HSE06 gives PdCo2InSb (P3m1) a mean density of states in a window of roughly ±0.2 eV centred on E_F of 0.374 states/eV per atom, a G_VRH of 57.07 GPa, a VRH-averaged elastic modulus E of 150.2 GPa, an elastic modulus C11 of 235.2 GPa, an elastic modulus C12 of 143.3 GPa and an elastic modulus C13 of 63.86 GPa.

PBEsol gives FeRu3Cu2Al6 (I4mm) a polycrystalline longitudinal elastic wave velocity v_l of 6.681 km s⁻¹, an aggregate shear-wave velocity V_S of 3.797 km s⁻¹ and a Debye temperature from elastic constants of 536.5 K.

r²SCAN gives AuAlSe₂ (No. 84) (remark: without LO-TO splitting) a maximum zone-center phonon frequency (no LO-TO splitting) of 428 cm^-1.

PBEsol gives W2Co3Al (Cmmm) (-2.4% biaxial strain in the (001) plane) an average volume per atom of 12.0 Å³ per atom.

rVV10 gives MgBiSbF12 (P1) (-1.5% biaxial strain in the (001) plane) a lowest optical-branch frequency at the BZ center (negative for an imaginary mode) of 70.63 cm^-1.

PBEsol predicts that Co₂HfGa (No. 123) (-3% (001) biaxial strain) has a lowest optical-branch frequency at the BZ center (negative for an imaginary mode) of 110.5 cm^-1.

PET-OMat-S (machine-learned potential) predicts that hexagonal LiO (-0.8% (0001) biaxial strain) has a strain energy of 0.742 meV atom⁻¹ and a mean in-plane stress (negative in compression) of -1.857 GPa.

HSE06 predicts that LaSb₂O₄Cl (No. 123) (keeping the LuSb₂O₄Cl lattice) has a calculated direct band gap of 2.353 eV.

HSE06 gives Nb4Mo (I4/m) an elastic modulus C33 of 292.3 GPa, an elastic modulus C44 of 9.67 GPa, a Poisson's ratio (Voigt–Reuss–Hill average) of 0.431, a polycrystalline longitudinal elastic wave velocity v_l of 5.097 km s⁻¹, an aggregate shear-wave velocity V_S of 1.772 km s⁻¹ and a Debye temperature from elastic constants of 231.9 K.

r²SCAN predicts that Y2CuO2 (I4/mmm) has a mean density of states in a window of roughly ±0.2 eV centred on E_F of 0.198 states/eV per atom.

r²SCAN gives chalcopyrite CuInSe₂ an elastic modulus C44 of 33.08 GPa, a Γ-point frequency of the computational cell's topmost phonon branch of 210.4 cm^-1, a Poisson's ratio (Voigt–Reuss–Hill average) of 0.333, a polycrystalline longitudinal elastic wave velocity v_l of 4.037 km s⁻¹, an aggregate shear-wave velocity V_S of 2.018 km s⁻¹ and a Debye temperature from elastic constants of 231.9 K. In experiments on it, the Poisson's ratio is 0.35 (polycrystal, 295 K, from pulse-echo speeds of sound), the longitudinal speed of sound is 3.77 km/s (diamond-like, literature experiment), the transverse speed of sound is 1.982 km/s (polycrystal, 295 K, ultrasonic pulse-echo) and the Debye temperature is 218 K (chalcopyrite).

N12 gives Cu3GeN (Pm-3m) (remark: without LO-TO splitting) a maximum zone-center phonon frequency (no LO-TO splitting) of 491 cm^-1.

WC gives Ti₂Ge₅C₇ (No. 160) (-2.4% (0001) biaxial strain) a calculated band gap of 0.53 eV.

r²SCAN gives Ag₂ScBSe₄ (No. 82) (remark: without LO-TO splitting) a maximum zone-center phonon frequency (no LO-TO splitting) of 531 cm^-1.

MS-B86bl predicts that CaPd₂Pt₂Ag (No. 44) has a mean density of states in a window of roughly ±0.2 eV centred on E_F of 0.575 states/eV per atom.

r²SCAN gives WSe₃ (No. 204) (-3% (001) biaxial strain) a calculated band gap of 0.00 eV.

r²SCAN predicts that Pd₇Ga (No. 225) (keeping the Pd₇Sn lattice) has an average distance from each atom to its closest neighbor of 2.796 Å and a mean bond length between the Ga site and its 12 nearest neighbours of 2.796 Å.

RPA@r²SCAN predicts that YTiB4 (P6/mmm) has a ΔH_f of -0.82 eV atom⁻¹.

PBEsol predicts that AgYZn4 (P6/mmm) has an elastic modulus C33 of 117.0 GPa, an elastic modulus C44 of 30.73 GPa, a direction-averaged Drude plasma frequency of 5.497 eV, a Drude ħω_p (ab-plane component) of 5.601 eV, a free-carrier plasma energy in the c direction of 5.285 eV and a direction-averaged ρλ of 11.76 10⁻¹⁶ Ω m².

PBEsol gives InGaAl₄N₄P₂ (No. 8) an average volume per atom of 14.4 Å³ per atom.

r²SCAN gives TaNbCo₂Si₂ (No. 115) (+1.5% (001) biaxial strain) a unit-cell edge length a of 4.016 Å, a c of 5.540 Å, a ρ of 8.325 g cm⁻³, an average distance from each atom to its closest neighbor of 2.439 Å, a distance from tantalum to the closest atom in its first coordination shell of 2.440 Å and a maximum first-shell bond length around tantalum of 2.440 Å.

HSE06 predicts that In₂Ga₂AlAs₅ (No. 119) (-1.6% (001) biaxial strain) has a (001) out-of-plane strain of 1.503 %.

PBEsol gives ordered Ga₀.₅Al₀.₅Sb (No. 10) an average volume per atom of 29.4 Å³ per atom.

HSE06 predicts that LaTi₂PdAu (No. 107) (keeping the LaTi₂PdRh lattice) has a calculated band gap of 0.00 eV.

r²SCAN gives BaSrS₂O₈ (No. 148) (keeping the BaSrSe₂O₈ lattice) (remark: without LO-TO splitting) a maximum zone-center phonon frequency (no LO-TO splitting) of 1156 cm^-1.

HISS gives PtAu₃ (No. 47) a mean density of states in a window of roughly ±0.2 eV centred on E_F of 0.252 states/eV per atom and an average Fermi velocity of 11.06 10⁵ m/s.

r²SCAN gives TiW₄ (No. 87) a ρ of 16.43 g cm⁻³, an average distance from each atom to its closest neighbor of 2.727 Å, a unit-cell edge length a of 7.084 Å, a c of 3.155 Å and a mean bond length between the Ti site and its 8 nearest neighbours of 2.762 Å.

HSE06 predicts that V₄W (No. 87) has a mean density of states in a window of roughly ±0.2 eV centred on E_F of 1.000 states/eV per atom.

r²SCAN+SOC predicts that YTa2Rh3 (P4/mmm) has an average volume per atom of 17.6 Å³ per atom.

HSE06+D3 predicts that PSF₃ (No. 31) (under 1.5 GPa) (remark: without LO-TO splitting) has a maximum zone-center phonon frequency (no LO-TO splitting) of 964 cm^-1.

PBEsol predicts that CsLaIn₂I₆ (No. 146) has an elastic modulus C13 of 8.10 GPa, an elastic modulus C33 of 10.77 GPa, an elastic modulus C44 of 3.89 GPa and a Poisson's ratio (Voigt–Reuss–Hill average) of 0.418.

r²SCAN predicts that Au₂Ni₄In₂BC (No. 139) (remark: without LO-TO splitting) has a maximum zone-center phonon frequency (no LO-TO splitting) of 694 cm^-1.